We ran r²SCAN+rVV10 on NbMnNi2Sb2 [P-4m2] and found that its V/N is 17.5 Å3/atom. When Cr4Ge2O9 [R32] is calculated with r²SCAN+U, the V/N is 11.6 Å3/atom. When Cr3MnZnB5 [Cmcm] is calculated with DFT (r2SCAN), the V/N is 8.8 Å3/atom. When K2TiS3 [C2/c] is calculated with DFT (r2SCAN), the V/N is 26.6 Å3/atom. When LiLuZnWO6 [R3] is calculated with hybrid DFT (HSE06), the V/N is 11.5 Å3/atom. When SnRu2Se2Cl4 [C2/m] is calculated with DFT (r2SCAN), the V/N is 22.8 Å3/atom. When ZnBeCl4 [I-4] is calculated with DFT (PBE), the V/N is 25.4 Å3/atom. When MgTaO3F [Amm2] is calculated with DFT (r2SCAN), the V/N is 11.4 Å3/atom. When TaAsF8 [P21/m] is calculated with r²SCAN+D4, the V/N is 14.9 Å3/atom. When Fe4O(BO3)3 [P1] is calculated with r²SCAN+U, the V/N is 11.6 Å3/atom. When RbKMn2F6 [Fm-3m] is calculated with r²SCAN+U, the V/N is 15.0 Å3/atom. When Th3Rh2CdPb3 [P63mc] is calculated with DFT (r2SCAN), the V/N is 27.1 Å3/atom. As measured, GeSe (Pnma) has a volume of 22.91 Å³/atom (diffraction). We ran r²SCAN+rVV10 on alpha-GeSe and found that its V/N is 23.4 Å3/atom. When Y3Ga4 [Cmcm] is calculated with DFT (PBE), the V/N is 22.5 Å3/atom. When Rb2MnCl5 [Cmcm] is calculated with r²SCAN+U+rVV10, the V/N is 29.2 Å3/atom. We ran DFT (r2SCAN) on AgCuF5 [P-1] and found that its V/N is 14.3 Å3/atom.